DFT results

Crystal, Space group, System, Method, Remark, Electron band mass [m_e], experimental value
CuPO2H2, "C2/m, no. 12", -, PBE+D4, -, 0.97, -
Sr2BiTaO6, "Pmm2, no. 25", -, r²SCAN, doubtful, 2.22, -
BaAl2HfO6, P4/mmm, -, r²SCAN, -, 0.58, -
SrTiO3, "R3m, no. 160", -, LDA, -, 0.60, "SrTiO3 (Pm-3m): electron mass = 1.8 mₑ (roughly, a density-of-states mass, at light doping, below 9 K, from the electronic specific heat, on Nb-doped single crystals)"
AlBN2, "Cm, no. 8", +0.5% biaxial strain parallel to (001), PBE, -, 0.76, -
Lu3CuS3Te2, "P-62m, no. 189", "+3% biaxial strain in (10-10), no Poisson relaxation", PBEsol+D3, -, 0.56, -
Sr4PtO6, R-3c, +1% uniaxial strain along [1-100], PBEsol, doubtful, 2.27, -
SrZrN2, "P4/nmm, no. 129", external pressure of 20 GPa, revTPSS, -, 0.26, -
GaIn3O6, "Pm, no. 6", -, PBEsol, -, 0.15, -
W4Se3Te5, "P3m1, no. 156", -0.8% biaxial strain parallel to (0001), PBE, -, 0.47, -
CaMg2N2, "P-3m1, no. 164", -, r2SCAN+D4, -, 0.25, -
Pb3SeO6, "Cmcm, no. 63", external pressure of 6 GPa, r2SCAN+rVV10, -, 0.44, -
Cu3In2AlO6, "C2/m, no. 12", external pressure of 6 GPa, AM05, -, 0.48, -
NaLiHgTe2, P-4m2, -, r²SCAN, -, 0.12, -
BaPbZr2O6, "Pmm2, no. 25", +0.8% strain applied along the [001] axis, LAK, -, 0.71, -
Mg4Al6O12S, "I-43m, no. 217", same cell size and shape as Cd4Al6O12S, r²SCAN, -, 0.39, -